Relaxed structures from a DFT study of Ba on Ga's site in GaP (F-43m)

They can include metastable forms and reference structures, such as a clean host or a free molecule. Learned potentials proposed many of the starting structures, and made any amorphous part.

A periodic cell (BaGa26P27, charge +1), relaxed in HSE06:
54
Lattice="-8.178 0 8.178 0 8.178 8.178 -8.178 8.178 0" pbc="T T T"
Ga -2.771 0.486 2.746
Ga -5.514 2.923 2.681
Ga -8.277 5.388 2.991
P -4.092 4.189 4.074
P -6.843 6.874 4.093
P -9.495 9.716 4.178
Ga -5.236 0.169 5.225
Ga -5.452 10.882 5.431
Ga -8.133 2.593 5.542
Ga -2.697 2.928 5.498
Ga -10.839 5.345 5.499
Ga -5.473 5.5 5.455
Ga -8.201 8.21 5.47
P -6.806 4.082 6.79
P -9.536 6.806 6.799
P -4.111 6.878 6.823
P -12.177 9.597 6.758
P -6.851 9.597 6.829
P -9.513 12.474 6.898
Ga -5.555 2.596 8.117
Ga -10.819 2.716 8.117
Ga -13.5 5.476 8.087
Ga -10.883 8.192 8.145
Ga -8.174 5.435 8.156
Ga -5.493 8.21 8.177
Ga -8.202 10.978 8.184
Ga -3.011 5.391 8.259
Ba -8.335 15.248 8.318
P -15.104 9.466 9.44
P -9.547 4.113 9.531
P -6.815 6.804 9.518
P -12.267 6.869 9.514
P -9.525 9.557 9.512
P -4.2 9.716 9.471
P -12.387 12.07 9.522
P -6.91 12.469 9.499
P -10.356 14.687 10.341
Ga -8.137 2.717 10.802
Ga -5.514 5.347 10.822
Ga -13.683 8.258 10.838
Ga -10.891 5.518 10.875
Ga -8.158 8.191 10.867
Ga -10.924 10.834 10.911
P -12.024 14.769 12.009
P -9.532 6.873 12.25
P -6.77 9.594 12.166
P -15.001 12.194 12.215
P -12.289 9.491 12.27
P -9.535 12.07 12.375
Ga -8.103 5.479 13.479
Ga -10.858 8.261 13.665
P -14.513 14.871 14.496
P -12.234 12.192 14.983
P -9.459 9.463 15.09

A periodic cell (BaGa26P27, charge -1), relaxed in HSE06:
54
Lattice="-8.178 0 8.178 0 8.178 8.178 -8.178 8.178 0" pbc="T T T"
Ga -2.723 0.117 2.732
Ga -5.451 2.786 2.719
Ga -8.191 5.372 2.866
P -4.088 4.15 4.082
P -6.822 6.868 4.069
P -9.515 9.624 4.08
Ga -5.436 0.124 5.443
Ga -2.722 2.791 5.446
Ga -10.93 5.522 5.423
Ga -8.192 8.225 5.443
Ga -8.211 2.709 5.526
Ga -5.464 5.507 5.45
P -6.818 4.133 6.812
P -9.544 6.858 6.809
P -4.083 6.866 6.808
P -12.266 9.627 6.832
P -6.813 9.577 6.812
P -9.53 12.331 6.817
Ga -10.83 2.717 8.138
Ga -5.515 2.733 8.211
Ga -13.496 5.387 8.157
Ga -2.857 5.39 8.173
Ga -8.174 5.501 8.177
Ga -10.908 8.228 8.16
Ga -5.445 8.221 8.189
Ga -8.177 10.942 8.174
Ba -8.18 15.449 8.263
P -9.538 4.133 9.534
P -12.278 6.868 9.529
P -6.802 6.855 9.55
P -15.038 9.564 9.492
P -9.538 9.579 9.539
P -4.083 9.614 9.522
P -12.354 12.235 9.548
P -6.82 12.331 9.529
P -10.137 14.447 10.128
Ga -8.136 2.74 10.84
Ga -10.898 5.509 10.886
Ga -5.411 5.529 10.941
Ga -8.162 8.223 10.905
Ga -13.654 8.291 10.871
Ga -10.911 10.947 10.906
P -14.982 12.247 12.183
P -9.542 6.868 12.267
P -12.267 9.572 12.267
P -6.828 9.616 12.265
P -12.257 15.159 12.275
P -9.551 12.217 12.369
Ga -8.173 5.404 13.502
Ga -13.626 10.951 13.621
Ga -10.876 8.285 13.653
P -14.48 14.535 14.471
P -12.17 12.227 14.981
P -9.483 9.525 15.053

A periodic cell (BaGa26P27, net moment 1 μB), relaxed in HSE06:
54
Lattice="-8.178 0 8.178 0 8.178 8.178 -8.178 8.178 0" pbc="T T T"
Ga -5.469 2.833 2.718
Ga -2.794 0.19 2.795
Ga -8.213 5.397 2.895
P -4.094 4.169 4.093
P -6.829 6.874 4.088
P -9.53 9.637 4.122
Ga -5.391 0.19 5.395
Ga -8.204 2.704 5.538
Ga -2.715 2.839 5.47
Ga -10.903 5.475 5.462
Ga -5.469 5.513 5.464
Ga -8.199 8.221 5.46
P -6.818 4.126 6.817
P -9.546 6.849 6.821
P -4.094 6.873 6.825
P -12.24 9.638 6.835
P -6.825 9.581 6.822
P -9.515 12.384 6.848
Ga -10.827 2.707 8.16
Ga -5.529 2.717 8.204
Ga -13.471 5.397 8.152
Ga -2.889 5.408 8.21
Ga -8.181 5.482 8.181
Ga -10.904 8.222 8.168
Ga -5.464 8.221 8.195
Ga -8.183 10.95 8.18
Ba -8.16 15.393 8.206
P -9.545 4.128 9.545
P -6.82 6.849 9.546
P -12.275 6.872 9.536
P -15.056 9.538 9.482
P -9.54 9.584 9.54
P -4.124 9.634 9.53
P -6.846 12.377 9.518
P -12.351 12.209 9.558
P -10.096 14.616 10.096
Ga -8.16 2.716 10.833
Ga -10.899 5.512 10.897
Ga -5.46 5.479 10.905
Ga -8.169 8.222 10.902
Ga -13.669 8.282 10.871
Ga -10.921 10.914 10.921
P -6.833 9.633 12.243
P -14.986 12.209 12.191
P -9.539 6.874 12.272
P -12.271 9.54 12.274
P -12.269 15.039 12.274
P -9.556 12.199 12.359
Ga -8.153 5.409 13.475
Ga -13.624 10.916 13.622
Ga -10.872 8.279 13.672
P -14.449 14.619 14.45
P -12.185 12.2 14.986
P -9.477 9.516 15.069

A periodic cell (BaGa26P27, charge +1), relaxed in DD-RSH-CAM with forces of up to 0.13 eV/Å left:
54
Lattice="-8.178 0 8.178 0 8.178 8.178 -8.178 8.178 0" pbc="T T T"
Ga -2.771 0.494 2.745
Ga -5.519 2.933 2.676
Ga -8.281 5.388 2.995
P -4.092 4.189 4.075
P -6.841 6.878 4.087
P -9.491 9.723 4.183
Ga -5.226 0.175 5.216
Ga -5.45 10.879 5.429
Ga -2.692 2.937 5.504
Ga -10.842 5.345 5.498
Ga -5.473 5.504 5.454
Ga -8.2 8.209 5.47
Ga -8.131 2.58 5.552
P -6.804 4.082 6.788
P -9.537 6.805 6.798
P -4.106 6.881 6.82
P -12.172 9.601 6.758
P -6.852 9.599 6.83
P -9.51 12.489 6.904
Ga -5.565 2.583 8.114
Ga -10.81 2.708 8.115
Ga -13.498 5.478 8.087
Ga -10.883 8.191 8.146
Ga -8.174 5.433 8.156
Ga -5.493 8.209 8.175
Ga -8.203 10.982 8.185
Ga -3.015 5.392 8.263
Ba -8.336 15.233 8.32
P -15.132 9.442 9.414
P -9.549 4.112 9.532
P -6.814 6.804 9.519
P -12.27 6.873 9.517
P -9.525 9.558 9.512
P -4.206 9.723 9.466
P -12.394 12.061 9.521
P -6.916 12.483 9.495
P -10.354 14.69 10.34
Ga -8.135 2.708 10.793
Ga -5.512 5.347 10.825
Ga -13.693 8.266 10.829
Ga -10.892 5.519 10.876
Ga -8.159 8.19 10.867
Ga -10.926 10.834 10.913
P -12.022 14.778 12.007
P -6.77 9.597 12.162
P -15.004 12.189 12.214
P -9.535 6.877 12.253
P -12.289 9.484 12.27
P -9.533 12.061 12.383
Ga -8.103 5.481 13.478
Ga -10.849 8.268 13.674
P -14.512 14.88 14.496
P -12.234 12.187 14.985
P -9.434 9.439 15.117

A periodic cell (BaGa26P27, charge -1), relaxed in DD-RSH-CAM with forces of up to 0.11 eV/Å left:
54
Lattice="-8.178 0 8.178 0 8.178 8.178 -8.178 8.178 0" pbc="T T T"
Ga -2.716 0.126 2.725
Ga -5.454 2.791 2.716
Ga -8.191 5.37 2.871
P -4.088 4.151 4.082
P -6.82 6.874 4.064
P -9.511 9.63 4.082
Ga -5.442 0.134 5.449
Ga -2.719 2.796 5.449
Ga -10.934 5.524 5.418
Ga -5.465 5.51 5.449
Ga -8.192 8.224 5.443
Ga -8.212 2.7 5.538
P -6.817 4.135 6.811
P -9.546 6.856 6.807
P -4.081 6.871 6.805
P -12.263 9.633 6.835
P -6.812 9.577 6.811
P -9.527 12.338 6.821
Ga -10.819 2.709 8.137
Ga -5.525 2.726 8.212
Ga -13.491 5.386 8.157
Ga -2.861 5.389 8.172
Ga -8.174 5.5 8.178
Ga -10.908 8.227 8.16
Ga -5.445 8.22 8.189
Ga -8.177 10.941 8.174
Ba -8.179 15.427 8.265
P -9.539 4.135 9.534
P -12.282 6.873 9.531
P -15.062 9.541 9.468
P -9.539 9.579 9.54
P -4.085 9.619 9.518
P -12.361 12.232 9.547
P -6.823 12.338 9.525
P -6.8 6.852 9.552
P -10.143 14.442 10.134
Ga -8.134 2.733 10.829
Ga -10.899 5.512 10.886
Ga -8.162 8.222 10.905
Ga -13.661 8.3 10.865
Ga -10.912 10.949 10.907
Ga -13.582 13.71 10.947
P -14.983 12.245 12.176
P -9.546 6.873 12.269
P -12.267 9.572 12.267
P -6.832 9.622 12.263
P -12.256 15.173 12.276
P -9.551 12.212 12.376
Ga -8.175 5.404 13.497
Ga -13.626 10.954 13.62
Ga -10.869 8.293 13.66
P -14.477 14.532 14.467
P -12.163 12.223 14.981
P -9.459 9.5 15.077

A periodic cell (BaGa26P27, net moment 1 μB), relaxed in DD-RSH-CAM with forces of up to 0.20 eV/Å left:
54
Lattice="-8.178 0 8.178 0 8.178 8.178 -8.178 8.178 0" pbc="T T T"
Ga -5.473 2.839 2.714
Ga -2.791 0.2 2.792
Ga -8.213 5.395 2.9
P -4.094 4.17 4.093
P -6.827 6.879 4.084
P -9.526 9.643 4.125
Ga -5.394 0.2 5.398
Ga -8.206 2.695 5.548
Ga -2.712 2.845 5.473
Ga -10.906 5.477 5.458
Ga -5.468 5.516 5.462
Ga -8.199 8.219 5.461
P -6.816 4.127 6.814
P -9.546 6.847 6.82
P -4.091 6.878 6.822
P -12.236 9.644 6.838
P -6.825 9.582 6.822
P -9.512 12.392 6.851
Ga -10.817 2.698 8.159
Ga -5.538 2.709 8.205
Ga -13.467 5.396 8.153
Ga -2.894 5.408 8.209
Ga -8.181 5.479 8.181
Ga -10.903 8.221 8.168
Ga -5.465 8.22 8.194
Ga -8.183 10.951 8.18
Ba -8.16 15.377 8.207
P -9.547 4.129 9.546
P -6.819 6.847 9.547
P -12.279 6.877 9.538
P -15.08 9.516 9.457
P -9.54 9.584 9.54
P -4.127 9.64 9.526
P -6.849 12.385 9.515
P -12.357 12.204 9.558
P -10.099 14.615 10.099
Ga -8.159 2.708 10.824
Ga -10.9 5.515 10.897
Ga -5.456 5.481 10.909
Ga -8.169 8.22 10.901
Ga -13.676 8.291 10.864
Ga -10.922 10.914 10.921
P -6.837 9.638 12.24
P -14.986 12.205 12.185
P -9.542 6.879 12.275
P -12.271 9.536 12.275
P -12.269 15.051 12.275
P -9.556 12.194 12.365
Ga -8.154 5.409 13.471
Ga -13.624 10.916 13.621
Ga -10.863 8.288 13.68
P -14.446 14.618 14.447
P -12.179 12.195 14.986
P -9.452 9.493 15.094
